Simulation summary

According to HISS, the (010) surface of orthorhombic yttrium scandium indium nitride YScInN₃ [Pmmn] (d_slab = 4.7 Å) has a theoretical minimum direct energy gap of 3.043 eV. According to GW (G0W0 from r2SCAN), the (100) surface of orthorhombic Pb₂SeTe [Pmn2₁] (d_slab = 9.1 Å) has a theoretical minimum direct energy gap of 1.740 eV. When bulk PbSe0.5Te0.5 (alloy, Fm-3m) is measured, the band gap is 0.3 eV (300 K, optical gap). At the DFT-r2SCAN level, the (100) surface of tetragonal GaAl₄As₃Sb₂ [I4̄m2] (d_slab = 4.2 Å) shows a theoretical minimum direct energy gap of 1.611 eV. At the HSE06+D3 level, a freestanding sheet of rhombohedral MgPSe₃ [R3̄] (1 ML) shows a theoretical minimum direct energy gap of 3.086 eV and a hole conductivity effective mass (directional harmonic mean) of 0.530 m_e. According to vdW-DF-C09, monoclinic Sn₂SSe₃ [P2/m] has a theoretical minimum direct energy gap of 0.918 eV. According to TM, orthorhombic scandium indium sulfide ScInS₃ [Cmc2₁] has a theoretical minimum direct energy gap of 1.982 eV. At the HISS level, the (100) surface of γ-TeO₂ [P2₁2₁2₁] (d_slab = 6.4 Å) shows a theoretical minimum direct energy gap of 4.317 eV. In experiments on bulk TeO2 (alpha-TeO2 (paratellurite), P41212), the smallest direct gap is 3.79 eV (powder, diffuse reflectance spectroscopy). At the sX-LDA level, the (010) surface of orthorhombic Cd₂ZnSeTe₂ [Cmc2₁] (d_slab = 3.8 Å) shows a theoretical minimum direct energy gap of 2.424 eV. At the DFT-HSE06 level, the (100) surface of orthorhombic GaAl₄PAs₄ [Imm2] (d_slab = 4.0 Å) shows a theoretical minimum direct energy gap of 2.726 eV. According to DFT-HSE06, the (100) surface of orthorhombic In₃Ga₂As₃Sb₂ [Imm2] (d_slab = 8.6 Å) has a theoretical minimum direct energy gap of 1.237 eV. At the DFT-HSE06 level, the (112̄0) surface of rhombohedral palladium gallium oxide PdGaO₂ [R3̄m] (d_slab = 5.9 Å) shows a theoretical minimum direct energy gap of 0.718 eV. According to HISS, hexagonal LaH₃O₃ has a theoretical minimum direct energy gap of 6.267 eV. According to HISS, the (110) surface of rutile MgF₂ [P4₂/mnm] (d_slab = 13.1 Å) has a theoretical minimum direct energy gap of 9.476 eV. Measurements on bulk MgF2 (P42/mnm) find a band gap of 12.4 eV (reflectance). At the rev-vdW-DF2 level, the (001) surface of orthorhombic strontium lead fluoride SrPb₂F₆ [Immm] (d_slab = 18.6 Å) shows a theoretical minimum direct energy gap of 4.535 eV. At the HISS+SOC level, a freestanding sheet of trigonal calcium lead iodide Ca₂PbI₆ [P3̄1m] (2 layers thick) shows a theoretical minimum direct energy gap of 3.591 eV. According to DFT-PBEsol, the (100) surface of tetragonal sodium cadmium indium sulfide NaCd₂InS₄ [I4̄2m] (d_slab = 6.0 Å) has a theoretical minimum direct energy gap of 1.593 eV.